Calculated properties

According to MACE-MPA-0 (machine-learned potential), monoclinic AuAg2Cu2In7 in P2 ((001) in-plane biaxial strain of -2%) has an E_strained − E_unstrained of 4.164 meV atom⁻¹ and a mean in-plane normal stress in the tension-positive convention of -1.563 GPa.

At the PET-OMAD-S (machine-learned potential) level, MnP-type PtSi ((001) in-plane biaxial strain of +1%) shows an atomic volume of 15.0 Å^3/atom. Experimentally, unstrained PtSi (Pnma) has a volume of 14.95 Å³/atom (diffraction).

At the PET-OMat-S (machine-learned potential) level, FeB-type HfSi in Pnma (-1.2% biaxial strain in the (100) plane) shows an E_strained − E_unstrained of 4.153 meV atom⁻¹ and a mean in-plane normal stress in the tension-positive convention of -3.259 GPa.

According to r2SCAN, W4Se5Te3 in P3m1 has a calculated band gap E_g of 0.00 eV.

According to PET-OMat-S (machine-learned potential), V3C2F in P-4m2 (+2.4% biaxial strain in the (001) plane) has an E_strained − E_unstrained of 537.1 meV atom⁻¹ and a mean in-plane normal stress in the tension-positive convention of 6.887 GPa.

At the GLLB-SC level, monoclinic InAl4BN6 in Cm (pressurized to 3 GPa) (remark: doubtful) shows a m_h* (harmonic average over directions) of 1.020 m0.

At the MACE-MPA-0+D3(BJ) (machine-learned potential) level, monoclinic ordered YGa0.5Al1.5N3 in Cm shows a formation enthalpy of -1.30 eV atom⁻¹.

According to PBE, ZrPtGe in F-43m has a formation enthalpy of -1.02 eV atom⁻¹.

At the r2SCAN+D4 level, hexagonal CsAuO2 in P6_3/mmc (remark: doubtful: it includes the strain energy of another functional's geometry) shows a formation enthalpy of -0.47 eV atom⁻¹.

According to PBEsol, orthorhombic CoAg2Cu in Pmm2 (pressurized to 9 GPa) has a longest Co–neighbour distance in the first coordination sphere of 2.731 Å and a volume change of -5.271 %.

According to PBEsol, LaIrPb3 in I4mm has a minimum optical phonon frequency ω_min at the Γ point (imaginary modes negative) of 39.76 cm^-1.

At the SevenNet-l3i5 (machine-learned potential) level, Hf2ZrTiO8 in P-42m (-1.5% biaxial strain in the (001) plane) shows an atomic volume of 10.8 Å^3/atom.

According to PBE, D022 VPd3 in I4/mmm has a net spin moment of 0.12 μB/atom.

At the PBE0@PBE level, monoclinic GeSiN2O in Cc ((001) in-plane biaxial strain of -3%) shows a calculated minimum direct band gap of 6.381 eV.

At the WC level, monoclinic ordered Sn0.5Ge0.5Te in C2/m (R-3m ordered phase) (remark: doubtful: it includes the strain energy of another functional's geometry) shows an energy relative to the C2 ordering of -5.852 meV atom⁻¹.

At the GFN1-xTB (tight binding) level, trigonal Al3PAs2 in P3m1 shows a bulk modulus of 68 GPa.

According to SevenNet-0 (machine-learned potential), orthorhombic Cd3Zn3S5Se in Pmm2 has a formation enthalpy of -0.48 eV atom⁻¹.

According to HSE06@PBE, rutile SnO2 ((001) in-plane biaxial strain of -2%) has a calculated minimum direct band gap of 2.549 eV. In the lab, unstrained SnO2 (rutile, P42/mnm) shows a band gap of 3.7 eV (0 K).

According to PBE, orthorhombic YSc2N3 in Immm (pressurized to 6 GPa) has a longest Y–neighbour distance in the first coordination sphere of 2.364 Å and a volume change of -3.064 %.

According to PBEsol, hexagonal ordered K0.5Li0.5S in P6_3/mmc (remark: without LO-TO splitting) has a top zone-centre optical mode of 423 cm^-1.

According to SevenNet-0 (machine-learned potential), tetragonal MoWRh3Co3 in P-4m2 has a minimum optical phonon frequency ω_min at the Γ point (imaginary modes negative) of 71.05 cm^-1.

At the PBEsol level, InGaAlP3 in P3m1 shows a bulk modulus of 78 GPa.

According to PET-MAD-S 1.6 (machine-learned potential), monoclinic Ti3PtSi4 in P2_1/m (uniaxial strain ∥ [100]: +2.4%) has an E_strained − E_unstrained of 2.979 meV atom⁻¹ and a uniaxial stress (tension positive) of 2.670 GPa.

According to PET-OMat-S+D3(BJ) (machine-learned potential), MgZnO2 in P3m1 (+1.6% biaxial strain in the (0001) plane) has an E_strained − E_unstrained of 3.271 meV atom⁻¹ and a mean in-plane normal stress in the tension-positive convention of 2.668 GPa.